tetragonal CeC2 (I4/mmm): calculated and measured properties

### Volume
| source | value | notes |
|---|---|---|
| BEEF-vdW | 15.79 Å³/atom | calculated |
| HSEsol | 15.74 Å³/atom | calculated |
| OFR2 | 14.57 Å³/atom | calculated |
| HSE06 hybrid DFT | 16.19 Å³/atom | calculated |
| DFT-LDA | 14.03 Å³/atom | calculated |
| RPBE | 15.38 Å³/atom | calculated |
| DFT (PBEsol) | 14.31 Å³/atom | calculated |
| SCAN | 15.18 Å³/atom | calculated |
| revPBE+D3 | 14.44 Å³/atom | calculated |
| r2SCAN meta-GGA | 15.49 Å³/atom | calculated |
| rev-vdW-DF2 | 14.76 Å³/atom | calculated |
| DFT (PBE) | 14.97 Å³/atom | calculated |
| PBE0 | 16.18 Å³/atom | calculated |
| AM05 | 14.33 Å³/atom | calculated |
| measured | 16.21 Å³/atom | diffraction |

### Formation energy
| source | value | notes |
|---|---|---|
| r2SCAN+D4 | -0.31 eV/atom | calculated |
| PBE0 | -0.251 eV/atom | calculated |
| HSE06 hybrid DFT | -0.245 eV/atom | calculated |
| r2SCAN meta-GGA | -0.31 eV/atom | calculated |
| optB88-vdW | -0.27 eV/atom | calculated |
| DFT (PBE) | -0.158 eV/atom | calculated |
| DFT-LDA | -0.087 eV/atom | calculated |
| PET-OMat (a learned potential that was trained on PBE), at its own relaxed structure and not DFT's | -0.178 eV/atom | calculated |
| DFT (PBEsol) | -0.12 eV/atom | calculated |
| vdW-DF2 | -0.399 eV/atom | calculated |
| OFR2 | -0.289 eV/atom | calculated |
| r2SCAN-L | -0.364 eV/atom | calculated |
| PBE+D3 | -0.136 eV/atom | calculated |
| RPBE | -0.164 eV/atom | calculated |
| measured | -97.1 kJ/mol, or -0.335 eV/atom | formation enthalpy, tetragonal, 298 K |

### Lattice constant c
| source | value | notes |
|---|---|---|
| revPBE+D3 | 6.26 Å | calculated |
| DFT (PBE) | 6.314 Å | calculated |
| revPBE | 6.341 Å | calculated |
| r2SCAN0 | 6.466 Å | calculated |
| HSE06 hybrid DFT | 6.465 Å | calculated |
| DFT-LDA | 6.219 Å | calculated |
| AM05 | 6.254 Å | calculated |
| DFT (PBEsol) | 6.252 Å | calculated |
| RPBE | 6.352 Å | calculated |
| OFR2 | 6.274 Å | calculated |
| LAK | 6.509 Å | calculated |
| r2SCAN-L | 6.402 Å | calculated |
| PBE0 | 6.469 Å | calculated |
| r2SCAN meta-GGA | 6.394 Å | calculated |
| measured | 6.49 Å | C11 |
| measured | 6.488 Å | - |

### Band gap
| source | value | notes |
|---|---|---|
| DFT (PBEsol) | 0.00 eV | calculated |
| DFT-LDA | 0.00 eV | calculated |
| r2SCAN+D4 | 0.00 eV | calculated |
| rev-vdW-DF2 | 0.00 eV | calculated |
| MS1 | 0.00 eV | calculated |
| r2SCAN+rVV10 | 0.00 eV | calculated |
| r2SCAN meta-GGA | 0.00 eV | calculated |
| HSE06 hybrid DFT | 0.00 eV | calculated |
| DFT (PBE) | 0.00 eV | calculated |
| measured | 0 eV | CaC2 type, metallic, no gap |

### Lattice constant a
| source | value | notes |
|---|---|---|
| DFT (PBE) | 3.771 Å | calculated |
| r2SCAN0 | 3.892 Å | calculated |
| HSE06+D3 | 3.82 Å | calculated |
| AM05 | 3.708 Å | calculated |
| rev-vdW-DF2 | 3.747 Å | calculated |
| DFT (PBEsol) | 3.706 Å | calculated |
| optB86b-vdW | 3.743 Å | calculated |
| revTPSS | 3.735 Å | calculated |
| r2SCAN meta-GGA | 3.812 Å | calculated |
| DFT-LDA | 3.679 Å | calculated |
| SCAN | 3.787 Å | calculated |
| HSE06 hybrid DFT | 3.876 Å | calculated |
| OFR2 | 3.732 Å | calculated |
| PBE0 | 3.874 Å | calculated |
| measured | 3.878 Å | diffraction |

### Density
| source | value | notes |
|---|---|---|
| r2SCAN+rVV10 | 5.97 g/cm³ | calculated |
| r2SCAN meta-GGA | 5.87 g/cm³ | calculated |
| DFT (PBE) | 6.07 g/cm³ | calculated |
| measured | 5.56 g/cm³ | X-ray density |
| measured | 5.47 g/cm³ | - |